First-principles data

Q: What does HSE06@PBE give for neutral v$_\text{O}$ in Ir2 Mg1 O4 [Fd$\bar{3}$m, no. 227] (28-atom simulation cell)?
A: The calculated widest DOS gap near the Fermi level E$_F$ is 2.038 eV and the calculated HOMO-LUMO gap is 2.038 eV.

Task: estimate the DFT (PBEsol) result for a (001)-oriented surface of S2 Zr1 [P2$_1$/c, no. 14] (t$_{film}$ = 12.4 Å).
Answer: ionisation energy 5.4 eV
When S2 Zr1 (P-3m1) is measured, the ionisation energy is 6.9 eV (single crystal, (001) face, photoemission threshold).

Q: What does SevenNet-0 (machine-learned potential) give for Al2 Rh1 Ru1 [P4/mmm, no. 123]?
A: The bulk modulus B is 202 GPa.

Task: estimate the DFT (PBE) result for Te$_\text{I}$ (4-fold site) in Cs1 I3 [Pnma, no. 62] (8.33% Te-doped).
Answer: net magnetic moment of the simulation cell (spin only) 1 μB and maximum site-projected spin moment 0.175 μB

Task: estimate the DFT (PBEsol) result for a (110) film of Au3 Cu1 In2 (around 8 angstroms thick, outermost indium swapped out for gallium).
Answer: mean NN distance 2.711 Å, z$_{max}$ − z$_{min}$ of the atomic positions 5.009 Å and distance from a substituted site to the nearest host atom in the film 2.659 Å

Task: estimate the r2SCAN meta-GGA result for a (100)-oriented surface of As2 Ga3 P1 [I$\bar{4}$m2, no. 119] (t$_{film}$ = 8.0 Å).
Answer: E$_{vac}$ − E$_{CBM}$ 4.0 eV

Q: What does DFT (PBE) give for a (11$\bar{2}$0)-oriented surface of hexagonal CdTe (t$_{film}$ = 4.7 Å)?
A: The mean NN distance is 2.785 Å, the film thickness t from the outermost nuclear positions is 2.813 Å and the shortest nearest-neighbor distance is 2.785 Å.

Q: What does DFT (PBE) give for a (11$\bar{2}$0)-oriented surface of ordered Ga$_{0.25}$Al$_{0.75}$As$_{0.25}$Sb$_{0.75}$ [R3m, no. 160] (t$_{film}$ = 8.6 Å)?
A: The ionisation energy is 4.9 eV.

Task: estimate the r2SCAN meta-GGA result for a (010)-oriented surface of ordered In$_{0.6}$Ga$_{0.4}$P$_{0.8}$As$_{0.2}$ [Imm2, no. 44] (t$_{film}$ = 8.1 Å).
Answer: calculated band gap 1.2 eV

Task: estimate the DFT-LDA result for In$_\text{Mo}$ in Mo1 Se4 Ti1 [P$\bar{6}$m2, no. 187] (substitution level 1/4).
Answer: DOS near E$_F$ (about ±0.4 eV) 0.609 states/eV per atom

Task: estimate the DFT-LDA result for a sheet of S1 Se1 W1 [Cm, no. 8] (number of layers: 2) (remark: doubtful).
Answer: ionisation energy 5.3 eV

Task: estimate the DFT (PBE) result for the (110) surface of L10 NiFe [P4/mmm] (8.7 Å film).
Answer: DOS near E$_F$ (about ±0.2 eV) 0.856 states/eV per atom and maximum site-projected spin moment 2.974 μB

Task: estimate the HSE06@PBE result for a (101)-oriented surface of defect stannite ZnIn$_2$Se$_4$ [I$\bar{4}$2m, no. 121] (t$_{film}$ = 15.7 Å).
Answer: calculated band gap 1.7 eV
Experimentally, ZnIn2Se4 (I-42m) has a band gap of 2.0 eV (film, 295 K, optical absorption).

Q: What does DFT (PBEsol) give for ordered Ta$_{0.5}$Nb$_{0.5}$Cr$_2$C$_3$ [Pmmm, no. 47]?
A: The calculated band gap is 0.0 eV.

Task: estimate the r2SCAN meta-GGA result for Br substituting for Te (next to 3 W) in TaWTe4 [P-6m2] (under -3% of biaxial strain in the (0001) plane, 6.25% Br) (remark: doubtful: the cells may differ in a second way, such as a distortion that only some of them made, so their differences needn't come from the stated change).
Answer: DOS near E$_F$ (about ±0.4 eV) 0.485 states/eV per atom

Task: estimate the r2SCAN+D3(BJ) result for a sheet of InSb3Te6 [Cm] (1 layer) (remark: doubtful).
Answer: ionisation energy 5.2 eV

Q: What does SevenNet-0 (machine-learned potential) give for neutral v$_\text{Ti}$ (site 2 of 3) in ordered Ti$_3$In$_{0.5}$Al$_{0.5}$C [P4/mmm, no. 123] (relative to the pure elements, supercell of 30 atoms)?
A: The formation energy E$_f$ is 2.6 eV.

Task: estimate the DFT (PBE) result for C1 Hf1 N1 Nb1 [P3m1, no. 156].
Answer: DOS near E$_F$ (about ±0.4 eV) 0.197 states/eV per atom

Q: What does DFT (PBE) give for a (11$\bar{2}$0)-oriented surface of C2 Ge1 Pb3 [P3m1, no. 156] (t$_{film}$ = 6.0 Å)?
A: The E$_{vac}$ − E$_F$ is 3.6 eV.

Q: What does PET-OMAD-S (machine-learned potential) give for Cd5S2Se2Te [Imm2]?
A: The cell volume per atom is 28 Å³ per atom.

Task: estimate the PBE+D3(BJ) result for Si$_\text{Ga}$ (site 5 of 6) in ordered In$_{0.25}$Ga$_{0.75}$Te$_{0.25}$Se$_{0.75}$ [P1, no. 1] (substitution level 1/12).
Answer: lattice parameter along the a axis 3.927 Å, lattice parameter b 6.787 Å, length of lattice vector c 16.60 Å, ⟨d⟩ from the doped site to its 4 NNs 2.412 Å and volume change per atom -0.374 %

Q: What does RPBE give for a (001)-oriented surface of Ni1 O1 [Fm$\bar{3}$m, no. 225] (t$_{film}$ = 8.4 Å) (remark: not the ground state)?
A: The net spin moment is 0.9 μ_B/atom.

Task: estimate the PET-OMat-S (machine-learned potential) result for Sc$_\text{Sr}$ in O6 Pb1 Sr1 Ti2 [P4mm, no. 99] (substitution level 1/4).
Answer: ΔE$_{sub}$ -0.2 eV

Task: estimate the DFT (PBE) result for neutral Li$_\text{i}$ in anti-La2O3-type Mg$_3$Sb$_2$ (supercell of 45 atoms, under magnesium-rich conditions) (remark: doubtful: it includes the strain energy of another functional's geometry).
Answer: formation energy E$_f$ 0.1 eV

Task: estimate the DFT (PBE) result for L12 Fe3Pt [Pm-3m].
Answer: net spin moment 2.1 μ_B/atom
In the lab, Fe0.75Pt0.25 (alloy, Fm-3m) shows a saturation moment per atom of 2.02 μB (experiment).

Q: What does MACE-MPA-0 (machine-learned potential) give for a neutral O interstitial in AlB2-type MgB2 [P6/mmm] (24-atom cell, B-rich)?
A: The formation energy E$_f$ is -2.4 eV.

Task: estimate the r2SCAN meta-GGA result for the (11-20) surface of Ga2AlAsSb2 [P3m1] (4.2 Å film).
Answer: mean NN distance 2.507 Å, film thickness t from the outermost nuclear positions 2.886 Å and shortest nearest-neighbor distance 2.394 Å

Q: What does PBE+D3(BJ) give for neutral v$_\text{Sn}$ (next to 3 Se and 3 Te) in ordered SnSSe$_{0.5}$Te$_{0.5}$ [P3m1, no. 156] (-0.75% biaxial epitaxial strain on (0001) (ordered-phase indexing), 24-atom simulation cell, elemental phases as reference)?
A: The formation energy E$_f$ is 1.8 eV.

Q: What does HSE06 hybrid DFT give for Zr2N2ClBr [R3m]?
A: The calculated band gap is 2.6 eV.

Q: What does r2SCAN meta-GGA give for ordered Cs$_{0.25}$K$_{0.75}$ [Fm$\bar{3}$m, no. 225]?
A: The mass density is 1.205 g/cm^3, the mean NN distance is 4.820 Å, the lattice parameter along the a axis is 11.13 Å, the Cs–neighbour distance averaged over the 8 closest atoms is 4.820 Å and the K–neighbour distance averaged over the 8 closest atoms is 4.820 Å.

Task: estimate the PET-OMat-S (machine-learned potential) result for a (010)-oriented surface of Co1 Fe3 [Cmmm, no. 65] (t$_{film}$ = 4.0 Å).
Answer: E$_{surf}$ 2.4 J m⁻²

Q: What does DFT (PBEsol) give for ordered Mg$_{0.8}$Zn$_{0.2}$O [I4/m, no. 87] (remark: without LO-TO splitting)?
A: The maximum zone-center phonon frequency (no LO-TO splitting) is 522 cm^-1.